Calculated properties

| Formula | Space group | System | Functional | Remark | Result | experimental value |
|---|---|---|---|---|---|---|
| cobalt metastannate | No. 148 | - | HSEsol | - | maximum local spin moment 2.730 Bohr magnetons | - |
| Al2Cu3Ni2Pt3 | No. 6 | - | LDA | - | N(E) within ~0.2 eV of EF 0.786 states/eV per atom; spin polarization near the Fermi level -26.11 %; maximum local spin moment 0.326 Bohr magnetons | - |
| Cr3La2Si | No. 194 | in the unit cell of U2Cr3Si | r2SCAN | - | N(E) within ~0.4 eV of EF 1.075 states/eV per atom | - |
| ordered PtS0.75Se0.75Te0.5 | No. 8 | - | LDA | doubtful: it includes the strain energy of another functional's geometry | formation enthalpy -0.37 eV per atom | - |
| Co2W | No. 12 | - | PET-OMat-S (machine-learned potential) | - | formation enthalpy 0.02 eV per atom | - |
| Au2S4SiSr | No. 23 | - | DD-r²SCANH | - | calculated band gap 2.36 eV | - |
| GeSSe | No. 24 | - | PBEsol | - | volume 25.1 Å³ per atom | - |
| CaRh3Si2 | No. 191 | - | LDA | - | volume 15.5 Å³ per atom | - |
| NaClF | I4/mmm | - | HSE06 | - | calculated lowest direct bandgap 3.857 eV; mh* (harmonic average over directions) 1.716 m_0 | - |
| AuNaSe | No. 194 | in the unit cell of NaAuTe | PBEsol+SOC | doubtful: the gap is so narrow that the bands may be crossed or inverted | calculated lowest direct bandgap 0.017 eV | - |
| RuCo2NiAl2 | P3m1 | - | GAM | - | net magnetization 0.45 Bohr magnetons per atom | - |
| zinc carbodiimide | No. 194 | - | PBEsol | - | average electron effective mass 0.46 m_0 | - |
| Ta3W2Mo3 | Pmmm | -1% biaxial strain in the (001) plane | rev-vdW-DF2 | - | N(E) within ~0.2 eV of EF 0.506 states/eV per atom; strain energy per atom 4.980 meV/atom; average in-plane stress (tensile positive) -4.803 GPa | - |
| AsCaMg2Sb | No. 156 | - | PBEsol | - | lattice constant a 4.491 Å; unit cell dimension c 7.262 Å; mass density 3.736 g/cm3; average nearest-neighbour interatomic distance 2.801 Å | - |
| Hf2Ni4Sb4Zr | No. 121 | - | PBEsol | - | volume 19.5 Å³ per atom | - |
| SeO3 | Cmcm | at 4 GPa | r2SCAN | - | average electron effective mass 0.57 m_0 | - |
| Al5Mn4Pd | No. 123 | - | PBEsol+DMFT | - | long-time d-shell moment in the paramagnet (maximum over sites) 2.211 Bohr magnetons; max. d-shell μ_inst 2.729 Bohr magnetons | - |
| Hf2TiIrO8 | C2/m | - | MACE-MPA-0 (machine-learned potential) | - | wavenumber of the lowest-lying optical phonon at the Brillouin zone centre (negative if imaginary) -53.00 1/cm | - |
| Ca2PtRh3 | No. 166 | under 2.5 GPa | PBEsol+DMFT | - | long-time d-shell moment in the paramagnet (maximum over sites) 0.111 Bohr magnetons; max. d-shell μ_inst 1.164 Bohr magnetons; quasiparticle mass renormalization 1.206 | - |
| V5Mo4 | P-3m1 | - | r2SCAN | - | N(E) within ~0.2 eV of EF 0.868 states/eV per atom | - |
| LaAsO4 | I41/a | - | HSE06 | - | calculated band gap 6.25 eV | - |
| Hf3Sn | Cmcm | - | SevenNet-0 (machine-learned potential) | doubtful | formation enthalpy -0.26 eV per atom | - |
| ordered NaTa0.5Nb0.5O3 | No. 44 | - | HSE06 | - | average electron effective mass 0.46 m_0 | - |
| AgBaO4Sb | No. 112 | - | TASK | - | median energy of optical excitations 10.17 eV | - |
| ordered In0.6Al0.4Sb | No. 12 | - | r2SCAN | - | N(E) within ~0.2 eV of EF 0.547 states/eV per atom | - |
| Rh2Si2U | No. 139 | - | HSEsol | - | N(E) within ~0.4 eV of EF 0.307 states/eV per atom; maximum local spin moment 2.114 Bohr magnetons | ordered moment = 1.96 μB (powder, for U, 4.2 K, neutron diffraction) |
| BeCuGaSe3 | No. 9 | biaxially strained by -0.5% in the (001) plane | HSE06 | - | maximum distance from Be to its first-shell neighbors 2.275 Å; out-of-plane strain ε⊥ for the (001) orientation 0.188 % | - |
| AgAlMgSe3 | No. 8 | Cm ordered phase, 71% dissimilar pairs | HSE06 | - | calculated band gap 1.83 eV | - |
| AuCs5O2Te | No. 123 | uniaxial [001] strain of +1.5% | PBEsol | doubtful | mh* (harmonic average over directions) 1.694 m_0 | - |
| Al5Ga2Sb7 | No. 160 | - | PBEsol | - | wavenumber of the lowest-lying optical phonon at the Brillouin zone centre (negative if imaginary) 27.22 1/cm | - |
| Au5Co | No. 12 | - | N12 | doubtful: it includes the strain energy of another functional's geometry | formation enthalpy 0.13 eV per atom | - |
| elemental sulfur | No. 15 | - | LDA | - | mh* (harmonic average over directions) 0.314 m_0 | - |